Computed values

compound & symmetry & system & theory & remark & result & measured \\
\hline
ordered Hf$_{0.5}$Zr$_{0.5}$Co$_{2}$ & F-43m, No. 216 & - & GGA-PBEsol & - & isotropic Poisson ratio (VRH) 0.291; polycrystalline longitudinal sound velocity 5.723 km s⁻¹; polycrystalline transverse sound velocity 3.106 km s⁻¹; θ$_{D}$^el 438.5 K & - \\
rhombohedral Sb & R-3m & +3% shear strain between [11-20] and [0001] & optB88-vdW & - & strain energy per atom 2.376 meV atom⁻¹; τ$_{shear}$ 0.760 GPa & - \\
Ca$_{3}$BiO$_{6}$ & R-3, No. 148 & - & OFR2 & - & formation energy per atom -2.10 eV atom⁻¹ & - \\
MoPt2 & Immm & at 8 GPa & MEAM (force field) & - & V/N 14.5 A^3/atom & MoPt2 (Immm) at ambient pressure: volume 14.77 Å³/atom (diffraction) \\
beta-germanium(IV) nitride & P6$_{3}$/m, No. 176 & under +3.6% shear between [1-100] and [11-20] & GGA-PBEsol & doubtful: two programs disagree under PBEsol & directional harmonic mean hole mass ⟨1/m$_{h}$*⟩⁻¹ 6.799 m_0 & - \\
Ti$_{2}$NbMoCo$_{4}$Al$_{4}$ & Cm, No. 8 & - & vdW-DF2 & - & computed bandgap energy 0.00 eV & - \\
lanthanum scandate (LaScO$_{3}$) & P2/c, No. 13 & - & HSE & doubtful & directional harmonic mean hole mass ⟨1/m$_{h}$*⟩⁻¹ 2.146 m_0 & - \\
Ag$_{8}$Ni & I4/mmm, No. 139 & - & GGA-PBEsol & - & average DOS within approximately ±0.2 eV of the Fermi level 0.335 states/eV per atom; isotropic shear modulus μ (Hill approximation) 38.68 GPa; aggregate Young's modulus Y (VRH) 105.3 GPa; elastic constant C$_{11}$ 186.0 GPa; elastic constant C$_{12}$ 78.68 GPa; elastic constant C$_{13}$ 115.1 GPa & - \\
FeCo$_{3}$Ge & Cmcm, No. 63 & - & GGA-PBEsol & without LO-TO splitting & highest optical phonon frequency at Γ 300 1/cm & - \\
Ag$_{2}$TeCl$_{6}$ & R-3, No. 148 & - & PET-OMAD-S+D3(BJ) (machine-learned potential) & - & V/N 23.3 A^3/atom & - \\
AlIn$_{5}$Sb$_{6}$ & P31m, No. 157 & - & HSE & - & computed bandgap energy 0.58 eV & - \\
MgGa$_{2}$GeO$_{6}$ & R3, No. 146 & - & r2SCAN0 & - & absorption edge at α = 10 μm⁻¹ 6.947 eV; R(589 nm) 7.949 %; RI at 589 nm 1.785; extinction coefficient at 589 nm 0.000; RI at 193 nm 2.097; extinction coefficient at 193 nm 0.059 & - \\